When NiLaSbO6 in P312 is calculated with r2SCAN meta-GGA, the shear modulus is 60 GPa and the E-modulus is 160 GPa.
When BaCu2O4 in Cmmm is calculated with r2SCAN+rVV10, the bulk modulus B0 is 73 GPa.
As measured, CsNbO3 (P21/c) has a volume of 18.67 Å³/atom (diffraction). We ran HSE06 hybrid DFT on cesium niobate in R-3 and found that its volume per atom is 18.4 Å^3/atom.
We ran r2SCAN meta-GGA on half-Heusler PtMgSb and found that its E_form is -0.79 eV per atom.
When TmNaF4 in P3 is calculated with r2SCAN meta-GGA (remark: 4f moments left out), the net magnetization is 0.00 Bohr magnetons per atom.
We ran r2SCAN meta-GGA on the (010) face of WNb3 in Cmme and found that its surface formation energy is 2.57 J m-2.
When HfCeO4 in I4_1/a is calculated with HSE06 hybrid DFT, the calculated band gap is 3.57 eV.
When Sn2VTaSb2 in F222 is calculated with r2SCAN meta-GGA, the volume per atom is 21.3 Å^3/atom.
When KHf4Al4C7 in P-3m1 is calculated with r2SCAN meta-GGA, the net magnetization is 0.00 Bohr magnetons per atom.
When Sc3CaO2N2 in R-3m is calculated with r2SCAN meta-GGA, the calculated band gap is 0.00 eV.
We ran r2SCAN+U on WCa2O5 in P2_1 (temperature: 300) and found that its lattice thermal conductivity along the most conductive direction at 300 K (BTE, r2SCAN+U) is 2.85 W m⁻¹ K⁻¹, its κl,avg (300 K, isotopically pure, BTE, r²SCAN+U) is 2.49 W m⁻¹ K⁻¹, its relative weight of four-phonon processes in the scattering of heat-conducting phonons at 300 K (r2SCAN+U Boltzmann transport) is 9.8 %, its MFP above which phonons contribute half of κL at 300 K from the Boltzmann transport equation with r²SCAN+U is 16.3 nm, its BTE-calculated LTC along the a axis at 300 K using r2SCAN+U is 2.83 W m⁻¹ K⁻¹ and its lattice contribution to the thermal conductivity along b at 300 K (Peierls–Boltzmann equation, r2SCAN with a Hubbard U correction) is 2.46 W m⁻¹ K⁻¹.
We ran r2SCAN+rVV10 on AsTeSe4 in C2/m and found that its E_form is 0.01 eV per atom.
In experiments on Dy2S3 (Pnma), the volume is 21.40 Å³/atom (diffraction). When Dy2S3 in R-3c is calculated with r2SCAN meta-GGA, the volume per atom is 25.2 Å^3/atom.
Experiment gives RhTe2 (Pa-3) a volume of 22.27 Å³/atom (diffraction). We ran r2SCAN meta-GGA on rhodium ditelluride in Pnma and found that its volume per atom is 24.3 Å^3/atom.
When ordered In0.5Al1.5Te3 in Pm (gap: HSE06, wavelength: 589, thickness: 500) is calculated with an independent-particle absorption spectrum (r2SCAN, shifted to HSE06's gap), the calculated absorption onset relative to the band gap is 0.30 eV, the n(589 nm) is 3.02 and the optical birefringence at 589 nm is 0.252.
We ran Boltzmann equation in PET-MAD, on a structure that the potential relaxed and DFT didn't on Al5AuS8 in F-43m (temperature: 300) and found that its average κL at 300 K (MLIP, BTE) is 1.74 W m⁻¹ K⁻¹, its κL along the highest-κL direction (BTE, MLIP, 300 K) is 1.74 W m⁻¹ K⁻¹, its min. principal κL (300 K, BTE, MLIP) is 1.74 W m⁻¹ K⁻¹, its κL anisotropy (max/min) at 300 K from the phonon BTE with an ML potential is 1.00, its MLIP-BTE average κ_lat at 300 K with no isotope scattering is 1.75 W m⁻¹ K⁻¹ and its avg. phonon linewidth/frequency (300 K, BTE, ML potential) is 4.17 %.
When VTiPb2O6 in Ima2 is calculated with r2SCAN+U, the E_form is -2.23 eV per atom.
We ran HSE06, on the structure from r2SCAN, of the electrons alone, at long wavelengths on Zn2CdBeP4 in P2_1 and found that its optical birefringence from the HSE06 hybrid functional is 0.431 and its n (HSE06) is 3.505.
When K2Hf3O8 in P2_1/m is calculated with HSE06 hybrid DFT, the calculated band gap is 4.96 eV.
In experiments on GeS2 (I-42d), the volume is 22.88 Å³/atom (diffraction). We ran r2SCAN+rVV10 on germanium disulfide in Cmmm and found that its volume per atom is 23.8 Å^3/atom.
When Sr2PrY2As4Br in R-3m (temperature: 300, mass of: Y, mass: 167.0) is calculated with Boltzmann equation in r2SCAN+rVV10, with Y's mass set to 167, the orientation-averaged phonon thermal conductivity at 300 K from the Boltzmann transport equation using r²SCAN and a modified mass for one element is 4.02 W m⁻¹ K⁻¹, the phonon thermal conductivity κph in the highest-κ direction at 300 K, from the Boltzmann equation with r2SCAN and a modified mass for one element is 5.05 W m⁻¹ K⁻¹, the lattice thermal conductivity along the least conductive direction at 300 K (BTE, r2SCAN, one element's atomic mass modified) is 1.97 W m⁻¹ K⁻¹, the r2SCAN-BTE phonon thermal conductivity anisotropy factor (highest/lowest direction) at 300 K after changing the atomic mass of one element is 2.56, the direction-averaged κL at 300 K without isotope scattering (r2SCAN phonon BTE, modified atomic mass for one element) is 4.05 W m⁻¹ K⁻¹ and the mean fractional linewidth ⟨Γ/ω⟩ at T = 300 K from the phonon BTE (r2SCAN, one element assigned a different mass) is 0.86 %.
We ran r2SCAN meta-GGA on InGaO3 in R3c and found that its E_form is -1.93 eV per atom.
We ran r2SCAN meta-GGA on the (112) face of TiBi8F6 in P4/nmm (remark: perhaps lowered by a distortion) and found that its surface formation energy is 0.13 J m-2.
When the (110) face of chalcopyrite copper aluminum diselenide is calculated with r2SCAN meta-GGA, the ionization energy is 5.48 eV.